Calculated properties

We ran DFT-r2SCAN on PtRuSi2Ti in I-4m2, #119 and found that its bulk resistivity × MFP, basal plane is 15.78 10⁻¹⁶ Ω m², its product of resistivity and electron mean free path along the c direction is 9.140 10⁻¹⁶ Ω m², its ν (Hill average) is 0.335, its longitudinal wave velocity of the polycrystalline aggregate is 5.811 km/s, its shear sound speed (polycrystalline) is 2.895 km/s and its Debye temperature from elastic constants is 391.4 K.
When AlAsB2P2 in P3m1, #156 is calculated with WC, the DOS near EF (about ±0.2 eV) is 0.228 states/eV per atom.
When HNSr2 in R-3m, #166 is calculated with SevenNet-0+D3(BJ) (machine-learned potential), the V/N is 19.1 Å³/atom.
We ran DFT-PBEsol on hexagonal close-packed Li and found that its product of resistivity and electron mean free path along the c direction is 9.322 10⁻¹⁶ Ω m².
In the lab, unstrained F3KMg (Pm-3m) shows a thermal conductivity of 10 W/(m K) (295 K). When perovskite F3KMg in Pm-3m, #221 (biaxially strained by +0.8% in the (001) plane) is calculated with DFT-PBEsol, the lowest zone-centre optic mode frequency (negative when imaginary) is 137.8 1/cm, the direction-averaged lattice contribution to the thermal conductivity at 300 K is 5.676 W/m-K, the κL perpendicular to c at 300 K is 5.471 W/m-K, the c-axis phonon thermal conductivity κph at T = 300 K is 6.086 W/m-K and the κl,avg (300 K, no isotope scattering) is 5.723 W/m-K.
In the lab, Mg (P63/mmc) shows a shear modulus of 17.2 GPa (hcp), a Young's modulus of 45 GPa (hcp, 298 K), a C11 of 59.3 GPa (at room temperature, on a single crystal), a C12 of 25.9 GPa (single crystal, 300 K), a C13 of 21.57 GPa (single crystal, 300 K) and a C33 of 58.7 GPa (hexagonal, single crystal). We ran PET-OMat-S (machine-learned potential) on hcp Mg in P6_3/mmc, #194 and found that its VRH shear modulus G is 19.68 GPa, its Hill-averaged Young's modulus is 48.84 GPa, its C11 is 59.50 GPa, its C12 is 19.12 GPa, its C13 is 17.31 GPa and its C33 is 56.56 GPa.
When ordered Si0.5Ge0.5 in Pmma, #51 (biaxially strained by -0.5% in the (001) plane) is calculated with Tersoff (force field), the strain energy is 0.505 meV/atom and the mean in-plane stress σ∥ (positive = tensile) is -0.764 GPa.
Experiment gives TeZn (F-43m) at ambient pressure a volume of 28.22 Å³/atom (diffraction). We ran bond-order (force field) on zinc-blende TeZn (external pressure of 4 GPa) and found that its V/N is 25.9 Å³/atom.